PtCoFeTi (P4mm) (under uniaxial strain of +1% in the [110] direction) was studied in PBE, where its cell parameter a equals 3.152 Å, its cell length c equals 5.507 Å, its volumetric mass density equals 10.86 g/cc, its avg. NN distance r_NN equals 2.520 Å, its shortest Ti nearest-neighbour distance equals 2.520 Å and its d_max from Ti to its first coordination shell equals 2.665 Å. ZrHf3O8 (P-4m2) (ε_biax = +1.2% in the (001) plane) was studied in PBE, where its cell parameter a equals 3.640 Å, its cell length c equals 10.44 Å, its volumetric mass density equals 9.062 g/cc, its avg. NN distance r_NN equals 2.079 Å, its shortest Hf nearest-neighbour distance equals 2.077 Å and its d_max from Hf to its first coordination shell equals 2.077 Å. cadmium metastannate (CdSnO3) (C2/m) (ε_biax = -2.4% in the (100) plane) was studied in PBEsol, where its cell parameter a equals 12.25 Å, its b equals 3.179 Å, its cell length c equals 7.163 Å, its volumetric mass density equals 6.952 g/cc, its avg. NN distance r_NN equals 2.053 Å and its shortest O nearest-neighbour distance equals 1.980 Å. When unstrained CdSnO3 (perovskite type, Pnma) is measured, the density is 7.615 g/cm³ (X-ray cell volume). Within r²SCAN+D3(BJ), Pt2S2SeTe (C2/m) is found to have a cell parameter a of 12.59 Å, a b of 3.695 Å, a cell length c of 12.75 Å, a volumetric mass density of 8.400 g/cc, an avg. NN distance r_NN of 2.449 Å and a β angle of the conventional unit cell of 118.2 °. Within PBE, MoTi2ZrSi8 (C222) is found to have a cell parameter a of 8.367 Å, a b of 8.666 Å, a cell length c of 4.839 Å, a volumetric mass density of 4.805 g/cc and an avg. NN distance r_NN of 2.550 Å. Within PBE, Bi2GaTl (P4/mmm) (at 6 GPa) is found to have a cell parameter a of 4.686 Å, a cell length c of 4.804 Å, a volumetric mass density of 10.89 g/cc, an avg. NN distance r_NN of 3.314 Å, a shortest Tl nearest-neighbour distance of 3.314 Å and a d_max from Tl to its first coordination shell of 3.356 Å. Within PBE, HgSrPBr (Pmm2) is found to have a cell parameter a of 4.540 Å, a b of 6.103 Å, a cell length c of 4.609 Å, a volumetric mass density of 5.190 g/cc and an avg. NN distance r_NN of 2.801 Å. Within PBEsol, YTaO4 (P21) (+2% biaxial strain in the (001) plane) is found to have a cell parameter a of 5.237 Å, a b of 5.284 Å, a cell length c of 5.255 Å, a volumetric mass density of 7.710 g/cc, an avg. NN distance r_NN of 2.042 Å and a shortest Ta nearest-neighbour distance of 1.961 Å. In the lab, unstrained YTaO4 (phase not stated) shows a density of 7.5 g/cm³ (Nb-activated phosphor). ScYN2 (C2/m) (under uniaxial strain of +1.6% in the [100] direction) was studied in PBEsol, where its cell parameter a equals 11.13 Å, its b equals 3.295 Å, its cell length c equals 5.725 Å, its volumetric mass density equals 5.206 g/cc, its avg. NN distance r_NN equals 2.289 Å and its shortest Y nearest-neighbour distance equals 2.318 Å. Within PBE+D3(BJ), ReMoS3Se (P3m1) (ε_biax = +1.5% in the (0001) plane) is found to have a cell parameter a of 3.182 Å, a cell length c of 12.20 Å, a volumetric mass density of 7.098 g/cc, an avg. NN distance r_NN of 2.422 Å, a shortest Mo nearest-neighbour distance of 2.408 Å and a d_max from Mo to its first coordination shell of 2.411 Å. AuNaCs2Cl6 (I4/mmm) was studied in PBE, where its cell parameter a equals 7.383 Å, its cell length c equals 12.00 Å, its volumetric mass density equals 3.546 g/cc, its avg. NN distance r_NN equals 2.685 Å, its shortest Cs nearest-neighbour distance equals 3.711 Å and its d_max from Cs to its first coordination shell equals 3.988 Å. CuGaRbAs2 (P-4m2) (at 8 GPa) was studied in LDA, where its cell parameter a equals 3.677 Å, its cell length c equals 8.056 Å, its volumetric mass density equals 5.620 g/cc, its avg. NN distance r_NN equals 2.550 Å, its shortest Rb nearest-neighbour distance equals 3.065 Å and its d_max from Rb to its first coordination shell equals 3.065 Å. Within PBE, hexagonal lanthanum oxide (under uniaxial strain of +1% in the [0001] direction) is found to have a cell parameter a of 3.928 Å, a cell length c of 6.244 Å, a volumetric mass density of 6.484 g/cc, an avg. NN distance r_NN of 2.441 Å, a shortest La nearest-neighbour distance of 2.365 Å and a d_max from La to its first coordination shell of 2.746 Å. Experimentally, unstrained La2O3 (hexagonal, P-3m1) has a = 3.945, c = 6.151 Å and a density of 6.51 g/cm³ (X-ray). Within r²SCAN+D3(BJ), phosphorus pentafluoride (PF5) (P6_3/mmc) (remark: doubtful) is found to have a cell parameter a of 5.380 Å and a cell length c of 5.937 Å. Experimentally, PF5 (P63/mmc) has a = 5.563, c = 6.176 Å (hexagonal, frozen solid). TiZrHf2N4 (Cmmm) (at 2 GPa) was studied in PBEsol, where its cell parameter a equals 6.265 Å, its b equals 8.864 Å, its cell length c equals 3.140 Å, its volumetric mass density equals 10.52 g/cc, its avg. NN distance r_NN equals 2.191 Å and its shortest N nearest-neighbour distance equals 2.164 Å. Al3Ga2In3N8 (P3m1) was studied in PBE, where its cell parameter a equals 3.312 Å, its cell length c equals 21.71 Å, its volumetric mass density equals 5.452 g/cc, its avg. NN distance r_NN equals 1.975 Å, its shortest Al nearest-neighbour distance equals 1.880 Å and its d_max from Al to its first coordination shell equals 1.991 Å. Within PBEsol, an isolated sheet of CrVCl6 is found to have a cell parameter a of 5.977 Å, an avg. NN distance r_NN of 2.329 Å and a thickness between the outermost atoms of 2.663 Å. SiC (Pmma) (at 2 GPa) was studied in r²SCAN, where its cell parameter a equals 2.594 Å, its b equals 3.413 Å, its cell length c equals 4.752 Å, its volumetric mass density equals 3.164 g/cc, its avg. NN distance r_NN equals 1.756 Å and its shortest C nearest-neighbour distance equals 1.566 Å. Measurements on SiC (phase not stated) at ambient pressure find a density of 3.2 g/cm³ (fibre). Within PBE+D3(BJ), NiCoO4 (R-3m) (under uniaxial strain of -3% in the [11-20] direction) is found to have a cell parameter a of 2.809 Å, a cell length c of 26.91 Å, a volumetric mass density of 5.020 g/cc, an avg. NN distance r_NN of 1.861 Å, a shortest Co nearest-neighbour distance of 1.859 Å and a d_max from Co to its first coordination shell of 1.880 Å. Within PBE, Zn7MgO8 (R3m) is found to have a cell parameter a of 3.272 Å, a cell length c of 64.01 Å, a volumetric mass density of 5.118 g/cc, an avg. NN distance r_NN of 2.001 Å, a shortest Mg nearest-neighbour distance of 1.987 Å and a d_max from Mg to its first coordination shell of 1.991 Å. Ti2HfSr3O9 (P4/mmm) (ε_biax = +1.6% in the (110) plane) was studied in r²SCAN, where its cell parameter a equals 4.006 Å, its cell length c equals 12.08 Å, its volumetric mass density equals 5.834 g/cc, its avg. NN distance r_NN equals 2.144 Å, its shortest Ti nearest-neighbour distance equals 1.953 Å and its d_max from Ti to its first coordination shell equals 2.003 Å. Within PBE, SiSn (I-4m2) is found to have a cell parameter a of 5.385 Å, a cell length c of 3.024 Å, a volumetric mass density of 5.559 g/cc and an avg. NN distance r_NN of 2.797 Å. Li2AsPS6 (Cm) was studied in r²SCAN, where its cell parameter a equals 11.33 Å, its b equals 7.039 Å, its cell length c equals 6.620 Å, its volumetric mass density equals 2.408 g/cc, its avg. NN distance r_NN equals 2.162 Å and its β angle of the conventional unit cell equals 125.3 °. MgGeO2 (Cmc2_1) (under uniaxial strain of -0.75% in the [010] direction) was studied in rev-vdW-DF2, where its cell parameter a equals 4.299 Å, its b equals 4.477 Å, its cell length c equals 9.975 Å, its volumetric mass density equals 4.461 g/cc, its avg. NN distance r_NN equals 1.944 Å and its shortest Ge nearest-neighbour distance equals 1.906 Å. Heusler-type trimanganese silicide was studied in PBEsol (remark: doubtful), where its cell parameter a equals 5.582 Å, its volumetric mass density equals 7.368 g/cc and its avg. NN distance r_NN equals 2.417 Å. Experimentally, it has a = 5.728 Å (DO3, powder, X-ray diffraction) and a density of 6.71 g/cm³ (low temperature form, pycnometry). Within PBE, yttrium nickel borocarbide (YNi2B2C) (I4/mmm) (at 9 GPa) is found to have a cell parameter a of 3.494 Å, a cell length c of 10.24 Å, a volumetric mass density of 6.374 g/cc, an avg. NN distance r_NN of 1.837 Å, a shortest B nearest-neighbour distance of 1.482 Å and a d_max from B to its first coordination shell of 1.482 Å. Measurements on YNi2B2C (I4/mmm) at ambient pressure find a = 3.528, c = 10.546 Å (polycrystal, X-ray diffraction). Within PBEsol, GeZr4O10 (I4/mmm) (at 8 GPa) is found to have a cell parameter a of 3.514 Å, a cell length c of 24.88 Å, a volumetric mass density of 6.458 g/cc, an avg. NN distance r_NN of 2.145 Å, a shortest O nearest-neighbour distance of 2.113 Å and a d_max from O to its first coordination shell of 2.529 Å. Within PBEsol, AlPt3 (Pm-3m) is found to have a cell parameter a of 3.870 Å, a volumetric mass density of 17.55 g/cc, an avg. NN distance r_NN of 2.736 Å, a shortest Al nearest-neighbour distance of 2.736 Å and a d_max from Al to its first coordination shell of 2.736 Å. In experiments on it, a = 3.876 Å (Cu3Au type). In experiments on AlPt3 (phase not stated), the density is 17.453 g/cm³ (X-ray). IrLaP (I4_1md) (ε_biax = -0.75% in the (110) plane) was studied in r²SCAN, where its cell parameter a equals 4.169 Å, its cell length c equals 14.16 Å, its volumetric mass density equals 9.774 g/cc, its avg. NN distance r_NN equals 2.618 Å, its shortest Ir nearest-neighbour distance equals 2.383 Å and its d_max from Ir to its first coordination shell equals 2.385 Å. Experiment gives unstrained IrLaP (I41md) a = 4.149, c = 14.278 Å (X-ray diffraction). NiCoFe2 (Imm2) was studied in PBE, where its cell parameter a equals 2.470 Å, its b equals 8.288 Å, its cell length c equals 4.423 Å, its volumetric mass density equals 8.413 g/cc and its avg. NN distance r_NN equals 2.470 Å. Within PBE, B2 ruthenium aluminide (Pm-3m) (under uniaxial strain of +2% in the [111] direction) is found to have a cell parameter a of 3.013 Å, a volumetric mass density of 7.774 g/cc, an avg. NN distance r_NN of 2.595 Å, a shortest Ru nearest-neighbour distance of 2.595 Å, a d_max from Ru to its first coordination shell of 2.653 Å and an average lateral strain of -0.486 %. In the lab, unstrained RuAl (Pm-3m) shows a = 2.992 Å (quoted from Fleischer et al.). In the lab, unstrained RuAl (CsCl type (B2), Pm-3m) shows a density of 7.87 g/cm³ (theoretical density). Within PBEsol, Ta6ZrC7 (R-3m) (under uniaxial strain of +1% in the [0001] direction) is found to have a cell parameter a of 3.151 Å, a cell length c of 54.76 Å, a volumetric mass density of 13.34 g/cc, an avg. NN distance r_NN of 2.230 Å, a shortest C nearest-neighbour distance of 2.215 Å and a d_max from C to its first coordination shell of 2.309 Å.